Computed values

When SnTi2Hf (Pmmm, No. 47) is calculated with PET-MAD-S 1.6 (machine-learned potential), the heat of formation is -0.2 eV per atom.
When zinc titanium nitride (I-42d, No. 122) (+1.5% biaxial strain parallel to (001)) is calculated with PBEsol on HSE06 bands + SOC, the isotropically averaged electron mobility μ_e at 300 K is 180.0 cm² V⁻¹ s⁻¹, the μ_n (∥ strain plane, avg., 300 K) is 185.1 cm² V⁻¹ s⁻¹, the electron drift mobility at 300 K, perpendicular to the strain plane is 169.8 cm² V⁻¹ s⁻¹, the hole mobility μ_h at 300 K (averaged over directions) is 36.70 cm² V⁻¹ s⁻¹, the average hole mobility in the strained plane at 300 K is 37.89 cm² V⁻¹ s⁻¹ and the hole drift mobility perpendicular to the plane of strain (T = 300 K) is 34.34 cm² V⁻¹ s⁻¹.
We ran PBEsol on ordered HfSn0.5Si0.5O4 (I-4m2, No. 119) and found that its heat of formation is -2.9 eV per atom.
When C2H3AuClN (P2_1/m, No. 11) is calculated with r2SCAN+D3(BJ), the computed direct band gap is 3.898 eV.
We ran HSE06 on AgBaI3 (C2/m, No. 12) and found that its computed energy gap is 3.8 eV.
When FeAsTe (P2_1/c, No. 14) is calculated with PET-OMat-S (machine-learned potential), the lowest zone-centre optic mode frequency (negative when imaginary) is 91.43 cm^-1.
When CuPd2Hf (I4/mmm, No. 139) is calculated with HISS+SOC, the mean density of states in a window of roughly ±0.2 eV centred on E_F is 0.308 states/eV per atom and the average Fermi velocity is 6.613 10⁵ m/s.
We ran r2SCAN on MgHg5Se4Te2 (P3m1) (-1% biaxial strain in the (0001) plane) and found that its out-of-plane strain ε_⊥ for the (0001) orientation is 0.857 %.
We ran HISS on HgNiRhCd (F-43m, No. 216) and found that its lowest zone-centre optic mode frequency (negative when imaginary) is 140.1 cm^-1.
We ran MACE-MPA-0 (machine-learned potential) on ordered Sr0.5Ca0.5AgCuSi2 (C222, No. 21) and found that its lowest zone-centre optic mode frequency (negative when imaginary) is 62.26 cm^-1.
When ordered Cd0.25Mg0.75S0.75Se0.25 (Pmm2, No. 25) is calculated with PBEsol, the electron effective mass is 0.22 mₑ.
When Cu3KSSe (P3m1, No. 156) is calculated with MS0, the average volume per atom is 25 Å³/atom.
When Y6NbS12 (R-3) is calculated with PBEsol (remark: without LO-TO splitting), the ω_max(Γ) is 394 cm^-1.
When HfScY (I4mm, No. 107) is calculated with r2SCAN, the average volume per atom is 26 Å³/atom.
We ran PET-MAD-S 1.6 (machine-learned potential) on zirconium monogermanide (Fm-3m, No. 225) and found that its average volume per atom is 20 Å³/atom.
When AuGeP (P3m1, No. 156) is calculated with PET-OMat-S (machine-learned potential), the G_VRH is 27.05 GPa, the Hill Young's modulus E_H is 74.33 GPa, the elastic stiffness coefficient c11 is 128.5 GPa, the elastic stiffness coefficient c12 is 70.77 GPa, the elastic stiffness coefficient c13 is 89.86 GPa and the elastic stiffness coefficient c33 is 130.3 GPa.
We ran HSE06 on RuLaSi3 (I4mm, No. 107) (remark: without LO-TO splitting) and found that its ω_max(Γ) is 392 cm^-1.
When Fe2Ni3Cu (P4/mmm) is calculated with EAM (force field), the elastic stiffness coefficient c44 is 102.2 GPa, the Poisson's ratio (Hill) is 0.311, the longitudinal sound velocity v_l (polycrystalline) is 5.063 km/s, the transverse sound velocity v_t of the polycrystalline aggregate is 2.651 km/s and the Debye temperature from elastic constants is 392.7 K.
When tin monosulfide (P3m1, No. 156) (+1.5% biaxial strain parallel to (0001)) is calculated with rev-vdW-DF2 (remark: doubtful: it relaxed to a cell whose proportions differ from the given one's by over 8%), the computed energy gap is 0.0 eV. As measured, unstrained SnS (Pnma) has a band gap of 1.1 eV.
We ran r2SCAN+D3(BJ)-ATM on Ag2ZnSiS4 (I-4) (-0.8% uniaxial strain along [110]) and found that its total energy per atom referenced to zero strain is 0.256 meV/atom and its uniaxial normal stress (compression negative) is -0.500 GPa.
When Zn2HgBeS4 (R3m, No. 160) is calculated with r2SCAN+rVV10, the average volume per atom is 19 Å³/atom.
We ran HSEsol on AlCa3N3 (P4/mmm, No. 123) and found that its lowest zone-centre optic mode frequency (negative when imaginary) is 113.8 cm^-1.
When AlCuNi2 (P4/mmm, No. 123) is calculated with r2SCAN-L, the heat of formation is -0.4 eV per atom. When AlCuNi2 (alloy, Pm-3m) is measured, the formation enthalpy is -155.6 kJ/mol (high-temperature direct reaction calorimetry).
When ordered YPd2Al0.5Ga1.5 (Amm2, No. 38) is calculated with MACE-MPA-0 (machine-learned potential), the average volume per atom is 19 Å³/atom.
When Sr6AgN (C2/m) is calculated with r2SCAN (remark: without LO-TO splitting), the ω_max(Γ) is 275 cm^-1.
When Cu3Mg3S4Te2 (P3m1, No. 156) is calculated with MACE-MPA-0 (machine-learned potential), the elastic stiffness coefficient c44 is 6.75 GPa, the Poisson's ratio (Hill) is 0.391, the longitudinal sound velocity v_l (polycrystalline) is 3.877 km/s, the transverse sound velocity v_t of the polycrystalline aggregate is 1.642 km/s and the Debye temperature from elastic constants is 193.3 K.
When La2AgCu (Amm2) is calculated with PBEsol, the B_0 is 53 GPa.
We ran LDA on HgZn3S2Se2 (Pmm2) (remark: without LO-TO splitting) and found that its ω_max(Γ) is 315 cm^-1.
We ran CAM-B3LYP on AlBAs2 (R3m, No. 160) and found that its computed direct band gap is 4.508 eV.
When Ru2Ni3 (C2/m) is calculated with r2SCAN, the magnetic moment is 0.5 μ_B/atom.
When NaBrF2 (P6_3/mmc, No. 194) (pressurized to 12 GPa) is calculated with DD-RSH-CAM, the computed energy gap is 4.8 eV.
When Cu2RuTi (P4/mmm, No. 123) is calculated with r2SCAN, the average volume per atom is 13 Å³/atom.